Simulation summary

C2 Ge1 Si1 (P6₃mc, no. 186) | PET-MAD-S 1.6 (machine-learned potential) | energy relative to the P3m1 order with 25% unlike pairs -3.136 meV/atom
PtPd2IrSi4 (Pm) | PBE | mean distance from the Ir site to its 10 nearest neighbours 2.649 Å
rock-salt ZrN (Fm-3m) | HSE06 | theoretical band gap 0.00 eV; vs lab value: band gap = 0 eV (a metal, no gap)
Cs1 La1 Se6 Zr2 (P6̄m2, no. 187) | PBEsol | energy of formation -1.34 eV/atom
Ni6GeSi (P4/mmm), -1% biaxial strain in the (001) plane | PBEsol | strain normal to the (001) plane 1.058 %
C1 Na2 S1 Sr2 (P6̄, no. 174), +1.5% uniaxial strain parallel to [0001] | PBEsol | volume 21.6 Å³/atom
CrMoN2 (Cm), +2.4% biaxial strain in the (100) plane | PBE | theoretical band gap 0.00 eV
NaScTe2 (I4/mcm) | PBEsol | hole mass (harmonic mean over directions) 0.530 m_e
Ge1 Hf4 Si3 (P2/m, no. 10) | PBEsol | volume 17.3 Å³/atom
Ni3 Pt3 Si2 (Pmmm, no. 47) | PBE | lattice constant a 3.775 Å | lattice constant b 3.795 Å | lattice constant c 7.218 Å | density 13.13 g/cm³ | mean distance to the nearest neighbour 2.591 Å
Al3 Pt5 (Pbam, no. 55) | PET-OMat-S (machine-learned potential) | volume 14.8 Å³/atom
Gd2Cd3Bi4 (Cmce) | PBE+U | energy of formation -0.24 eV/atom